Simulation summary

| formula | space group | case | method | remark | net magnetic moment [μB/atom] | experiment |
|---|---|---|---|---|---|---|
| Ca2VO4 | I4/mmm | on the lattice of Sr2VO4 | PBEsol+SOC | - | 0.12 | - |
| MnFeAl$_{2}$ | P4/mmm, #123 | - | PBEsol | - | 0.61 | MnFeAl2 (alloy, Pm-3m): saturation moment per atom 0.44 μB (2 K, SQUID) |
| MnFeS$_{2}$ | P-4m2, #115 | - | rVV10+SOC | - | 0.32 | - |
| A-type gadolinium sesquioxide | - | biaxial ε$_{∥}$ = -1.2%, (10-10) plane | HISS | - | 2.80 | - |
| BeMn3Se4 | R3m | - | AM05 | not the ground state | 1.87 | - |
| Cs$_{2}$NiF$_{5}$ | P4/mmm, #123 | -3.6% uniaxial deformation along [001], cell otherwise fixed | PBEsol+U | - | 0.00 | - |
| BaFeTeO$_{6}$ | P312, #149 | - | PBE0 | - | 0.22 | - |
| FeNi$_{3}$ | I4/mmm, #139 | in the FePd$_{3}$ lattice | PBEsol+SOC | - | 1.25 | unstrained FeNi3 (Cu3Au type, Pm-3m): saturation moment per atom 1.2 μB (ordered, approximate) |
| MnSnS4 | P2/m | +4.5% shear strain between [010] and [001] | r²SCAN+rVV10 | - | 0.50 | - |
| MnSn | P6/mmm, #191 | - | optB88-vdW+SOC | - | 1.11 | - |
| MnZn$_{2}$CoSe$_{4}$ | P-42m, #111 | under uniaxial strain of +0.75% in the [001] direction | HSE06 | - | 1.00 | - |
| defect chalcopyrite manganese gallium sulfide | - | biaxial ε$_{∥}$ = +1.5%, (001) plane | r2SCAN | - | 0.71 | - |
| TiVS$_{3}$Se | Cm, #8 | - | MN15-L | - | 0.18 | - |
| Mn$_{4}$Pd$_{3}$Fe | P4/mmm, #123 | - | LDA | - | 2.34 | - |
| Ni$_{4}$Ag | R-3m, #166 | in the Pd$_{4}$Ag lattice | r2SCAN | - | 0.67 | - |
| Ti$_{2}$CuPd$_{5}$ | I4/mmm, #139 | -3.6% biaxial strain in (001), no Poisson relaxation | LDA | - | 0.00 | - |